Simulation summary

| Formula | Space group | System | Method | Remark | Result | experiment |
|---|---|---|---|---|---|---|
| tetragonal CoRuAl | I4mm | - | AM05+SOC | - | DOS near E_F (about ±0.2 eV) 0.860 states/eV per atom; largest atomic spin magnetic moment 1.364 μ_B; maximum absolute site-resolved orbital moment m_orb 0.032 μ_B | - |
| hexagonal Cr4NiGaC2 | P-6m2 | uniaxial strain ∥ [11-20]: +1.5% | DFT (r2SCAN) | doubtful: two programs disagree under PBEsol | imaginary refractive index (589 nm) 3.850 | - |
| cubic Ca6In2O | Fm-3m | - | hybrid DFT (HSE06) | - | mean atomic volume 27.9 Å^3/atom | - |
| Sc4Au3Zn | P4/mmm | - | DFT (PBEsol) | - | mean atomic volume 18.6 Å^3/atom | - |
| rhombohedral Cd3HgZnS5 | R3m | - | hybrid DFT (HSE06) | - | mean atomic volume 24.5 Å^3/atom | - |
| NiPd4In | Cmmm | at 1.5 GPa | HISS | doubtful: it relaxed to a cell whose proportions differ from the given one's by over 8% | DOS near E_F (about ±0.2 eV) 0.242 states/eV per atom; spin polarization near the Fermi level 0.50 %; largest atomic spin magnetic moment 0.985 μ_B | - |
| orthorhombic CO2 | Pbcn | pressurized to 1 GPa | DFT-LDA | - | mean atomic volume 11.2 Å^3/atom | CO2 (Pa-3) at ambient pressure: volume = 14.82 Å³/atom (150 K, diffraction) |
| rhombohedral KNCO | R3m | - | DFT (PBEsol) | - | mass per unit volume 1.707 g/cm^3; average nearest-neighbor distance 1.599 Å; a 4.143 Å; c lattice constant 15.93 Å; mean K-site bond distance (CN = 6) 2.793 Å | - |
| cubic V | Pm-3n | - | DFT (r2SCAN) | - | compression modulus 195 GPa | V (cubic, Im-3m): bulk modulus = 155.57 GPa (298 K) |
| monoclinic Ca2RuBiO6 | C2/m | - | PBEsol+DMFT | - | largest paramagnetic-state d-shell local moment at long times 2.438 μ_B; highest instantaneous on-site magnetic moment of the d electrons 2.740 μ_B | - |
| PtNiPb2O6 | R3 | - | DFT (PBEsol) | - | DOS near E_F (about ±0.2 eV) 0.542 states/eV per atom; spin polarization near the Fermi level -18.65 %; largest atomic spin magnetic moment 1.144 μ_B | - |
| TiNb6In | Amm2 | at 4.5 GPa | DFT (r2SCAN) | - | a 3.344 Å; b-axis lattice constant 9.214 Å; c lattice constant 9.230 Å; mass per unit volume 8.409 g/cm^3; average nearest-neighbor distance 2.796 Å; shortest Ti–neighbor distance in the first coordination shell 2.743 Å | - |
| monoclinic C2H8N4O3 | P21/c | - | r²SCAN+D4 | doubtful | electron band mass 3.34 m0 | - |
| tetragonal Fe5GaSi2 | I4/mmm | - | DFT (PBEsol) | - | formation energy from the elements -0.39 eV atom⁻¹ | - |
| trigonal ordered Hf0.25Zr0.75P | P-3m1 | P-3m1-type order, 5% pairs of dissimilar atoms | DFT (PBEsol) | - | DOS near E_F (about ±0.4 eV) 0.290 states/eV per atom; energy relative to the P3m1 ordering 0.891 meV atom⁻¹ | - |
| Sb4SeTe5 | Imm2 | at 3 GPa | DFT (r2SCAN) | - | DOS near E_F (about ±0.2 eV) 0.604 states/eV per atom | - |
| tetragonal TaNbMn2Ni4 | P4/mmm | uniaxial strain ∥ [001]: -0.5% | DFT (r2SCAN) | - | DOS near E_F (about ±0.2 eV) 0.665 states/eV per atom; spin polarization near the Fermi level -52.81 %; largest atomic spin magnetic moment 3.062 μ_B; strain energy per atom 0.220 meV atom⁻¹; uniaxial stress (tension positive) -0.986 GPa | - |
| trigonal ZrSnS2Se2 | P3m1 | (0001) in-plane biaxial strain of -1.2% | r²SCAN+D3(BJ) | - | a 3.690 Å; c lattice constant 12.16 Å; mass per unit volume 5.002 g/cm^3; average nearest-neighbor distance 2.605 Å; shortest S–neighbor distance in the first coordination shell 2.554 Å; longest S–X distance (X = first-shell neighbor) 2.583 Å | - |
| orthorhombic Ta2OsIr2NiZn2 | C222 | - | MVS | - | DOS near E_F (about ±0.4 eV) 0.403 states/eV per atom | - |
| ZrTiVN3 | P-3m1 | P-3m1 order with 0% unlike pairs | DFT (r2SCAN) | - | mass per unit volume 6.374 g/cm^3; average nearest-neighbor distance 2.136 Å; a 3.065 Å; c lattice constant 14.86 Å | - |
| tetragonal AuIn3P2Te2 | P-4m2 | - | SevenNet-l3i5 (machine-learned potential) | - | elastic constant C44 12.69 GPa; Poisson's ratio from the Hill-averaged bulk and shear moduli 0.354; polycrystalline longitudinal elastic wave velocity v_l 3.348 km s⁻¹; polycrystalline shear wave velocity 1.592 km s⁻¹; elastic-constant Debye temperature T_D 170.9 K | - |
| tetragonal Fe2B | I4/mcm | - | DFT (r2SCAN) | - | mass per unit volume 7.413 g/cm^3; average nearest-neighbor distance 2.154 Å; a 5.090 Å; c lattice constant 4.236 Å; mean Fe-site bond distance (CN = 15) 2.503 Å | density = 7.3 g/cm³ (tetragonal), a = 5.109, c = 4.249 Å (tetragonal I4/mcm, 0 K) |
| trigonal Fe5Sn | P-3m1 | - | PBEsol+DMFT | - | largest paramagnetic-state d-shell local moment at long times 2.278 μ_B; highest instantaneous on-site magnetic moment of the d electrons 2.577 μ_B | - |
| monoclinic K2Cd2STeSe | Cm | (001) in-plane biaxial strain of +1.5% | DFT (PBEsol) | - | theoretical lowest direct bandgap 1.306 eV | - |